Simulation summary

formula & space group & case & observed & method & volume [Å³ per atom] \\
\hline
Sr2ZrTiO6 & Fm-3m & - & - & DFT (LDA) & 12.6 \\
AlGa$_{3}$O$_{6}$ & Cm & -0.75% equibiaxial strain in (001) & - & PET-MAD-S 1.6+D3(BJ) (machine-learned potential) & 10.0 \\
Ga2AlPAs2 & Cm & +1% biaxial strain in the (001) plane & - & PET-OMAD-S (machine-learned potential) & 22.1 \\
Li$_{2}$CaSi$_{2}$O$_{6}$ & R$\bar{3}$ & - & - & DFT (LDA) & 11.2 \\
SnSi$_{5}$ & Imm2 & - & - & DFT-PBE & 22.6 \\
InGaPAs & Pm & +3% equibiaxial strain in (100) & - & PET-OMat-S (machine-learned potential) & 26.2 \\
In2Ga3P2As3 & Cm & +0.5% biaxial strain in the (010) plane & - & DFT-PBEsol & 23.8 \\
Ga$_{3}$AlN$_{2}$P$_{2}$ & Cmm2 & - & - & DFT-PBEsol & 15.2 \\
NdMn$_{2}$Si$_{2}$ & I4/mmm & uniaxial strain ∥ [110]: +1.5% & unstrained NdMn2Si2 (I4/mmm): volume = 16.99 Å³/atom (diffraction) & MACE-MPA-0 (machine-learned potential) & 16.9 \\
InAlCdO$_{4}$ & R3m & - & - & DFT-PBE & 12.7 \\
Ir2CoPdSi8 & R-3m & - & - & DFT-PBE & 15.1 \\
TaSbO5 & Cmcm & - & - & CHGNet 0.3.0 (machine-learned potential) & 14.2 \\